β-GaN(110) surface, 11.3 Å slab by HSE06@PBE → theoretical electronic band gap 2.59 eV; vs expt.: bulk GaN (cubic, F-43m): band gap = 3.3 eV
Ag2HN [R3m] by HSE → theoretical electronic band gap 0.00 eV
ordered Ga$_{0.5}$Al$_{1.5}$O$_3$ [R$\bar{3}$] by PBE0@PBE → theoretical electronic band gap 7.37 eV; vs expt.: Ga0.5Al1.5O3 (alloy, R-3c): band gap = 7.88 eV (film, XPS energy-loss onset)
Pb2SSe [R-3m], (11-20) surface, 8.6 Å film by GGA-PBEsol → theoretical electronic band gap 1.22 eV; vs expt.: bulk PbS0.5Se0.5 (alloy, Fm-3m): band gap = 0.33 eV (300 K)